DFT results

As measured, CaSnO3 (Pnma) has a thermal conductivity of 0.0302 W/(cm K) (317.9 K, specimen density 5.08 g/cm3, 0.57% water absorption, second run). According to DFT-r2SCAN, post-perovskite calcium tin oxide has a frequency of the lowest Γ-point optical mode (negative values denote imaginary frequencies) of 90.30 cm^-1, a directionally averaged lattice thermal conductivity κL at 300 K of 13.00 W m-1 K-1 and an orientation-averaged phonon thermal conductivity at 300 K for isotopically pure material of 13.26 W m-1 K-1.

According to DFT-r2SCAN, Al2InGaN4 [Amm2] has a frequency of the lowest Γ-point optical mode (negative values denote imaginary frequencies) of 115.5 cm^-1.

According to DFT (LDA), Pb3SnS4 [R-3m] (external pressure of 8 GPa) has a frequency of the lowest Γ-point optical mode (negative values denote imaginary frequencies) of 53.81 cm^-1.

At the DFT-PBEsol level, Ti2PtNiSi2 [Pmn21] shows a frequency of the lowest Γ-point optical mode (negative values denote imaginary frequencies) of 95.01 cm^-1.

At the PET-OMat-S (machine-learned potential) level, Rb3NaI4 [Cmmm] shows a frequency of the lowest Γ-point optical mode (negative values denote imaginary frequencies) of 24.83 cm^-1.

According to PET-MAD-S 1.6 (machine-learned potential), WTaMo4 [Cmmm] has a frequency of the lowest Γ-point optical mode (negative values denote imaginary frequencies) of 120.6 cm^-1.

At the DFT-PBEsol level, Zn2HgPI3 [Pm] (keeping the Zn2HgAsI3 lattice) shows a frequency of the lowest Γ-point optical mode (negative values denote imaginary frequencies) of 26.91 cm^-1.

According to DFT-PBEsol, RhGa2 [I4/mcm] has a frequency of the lowest Γ-point optical mode (negative values denote imaginary frequencies) of 67.86 cm^-1.

At the DFT-PBEsol level, NiAs-type scandium monotelluride (biaxial ε∥ = -1%, (11-20) plane) shows a frequency of the lowest Γ-point optical mode (negative values denote imaginary frequencies) of 122.4 cm^-1.

According to DFT-PBEsol, NbIrSi2 [Pmc21] has a frequency of the lowest Γ-point optical mode (negative values denote imaginary frequencies) of 86.49 cm^-1, an electron-phonon coupling strength λ of 0.369 and an electron MFP at 300 K of 4.035 nm.

When unstrained Sr4Ti3O10 (I4/mmm) is measured, the electronic permittivity is 4.7 (powder, infrared reflectivity fit). According to DFT-PBEsol, Sr4Ti3O10 [I4/mmm] (+0.5% biaxial strain in the (001) plane) has a frequency of the lowest Γ-point optical mode (negative values denote imaginary frequencies) of -54.90 cm^-1, a relative permittivity εr (electronic contribution, averaged over directions) of 5.655, a n_avg (long-wavelength limit, mean over directions) of 2.378 and a birefringence (ne − no) of -0.043.

At the HSEsol level, Ti4WRu3 [P4/mmm] shows a frequency of the lowest Γ-point optical mode (negative values denote imaginary frequencies) of 83.52 cm^-1.